MgCd4S5 (space group No. 82) by r2SCAN with independent particles and G0W0's gap → Abbe number (νd) 13.8, difference in optical absorption threshold between polarizations 0.01 eV, electronic contribution to the relative permittivity at the independent-particle level 4.74, absorption coefficient at 589 nm 0.00 per μm
YGaN2 (space group No. 33) by r2SCAN with independent particles and HSE06's gap → Abbe number (νd) 20.2, difference in optical absorption threshold between polarizations 0.59 eV, electronic contribution to the relative permittivity at the independent-particle level 5.52, photovoltaic efficiency limit for an absorber thickness of 500 nm 0.6 %, absorption coefficient at 589 nm 0.00 per μm
rhombohedral perovskite LaAlO3 by r2SCAN with independent particles and HSE06's gap → Abbe number (νd) 47.4, difference in optical absorption threshold between polarizations 0.09 eV, electronic contribution to the relative permittivity at the independent-particle level 4.07, photovoltaic efficiency limit for an absorber thickness of 500 nm 0.0 %, absorption coefficient at 589 nm 0.00 per μm [lab value: electronic permittivity = 4.51 (perovskite, single crystal, FTIR reflectivity with factorized TO-LO fit)]
orthorhombic MgSiN2 (space group Pna21) by r2SCAN with independent particles and HSE06's gap → Abbe number (νd) 45.3, difference in optical absorption threshold between polarizations 0.31 eV, electronic contribution to the relative permittivity at the independent-particle level 3.87, photovoltaic efficiency limit for an absorber thickness of 500 nm 0.0 %, absorption coefficient at 589 nm 0.00 per μm
Bi2TiO5 (space group No. 36) by r2SCAN with independent particles and HSE06's gap → Abbe number (νd) 22.6, difference in optical absorption threshold between polarizations 0.52 eV, electronic contribution to the relative permittivity at the independent-particle level 4.89, photovoltaic efficiency limit for an absorber thickness of 500 nm 0.1 %, absorption coefficient at 589 nm 0.00 per μm
ZrV2O7 (space group Pa-3) by r2SCAN+U with independent particles and r2SCAN+U's gap → Abbe number (νd) 9.0, difference in optical absorption threshold between polarizations 0.00 eV, electronic contribution to the relative permittivity at the independent-particle level 4.25, absorption coefficient at 589 nm 0.00 per μm, photovoltaic efficiency limit for an absorber thickness of 30 nm 1.4 %
Ga8O5(BO4)(BO3)3 (space group No. 8) by r2SCAN with independent particles and HSE06's gap → Abbe number (νd) 61.6, difference in optical absorption threshold between polarizations 0.58 eV, electronic contribution to the relative permittivity at the independent-particle level 2.84, photovoltaic efficiency limit for an absorber thickness of 500 nm 0.0 %, absorption coefficient at 589 nm 0.00 per μm
CsAlS2 (space group C2/c) by r2SCAN+rVV10 with independent particles and HSE06's gap → Abbe number (νd) 27.5, difference in optical absorption threshold between polarizations 0.22 eV, electronic contribution to the relative permittivity at the independent-particle level 3.65, photovoltaic efficiency limit for an absorber thickness of 500 nm 0.0 %, absorption coefficient at 589 nm 0.00 per μm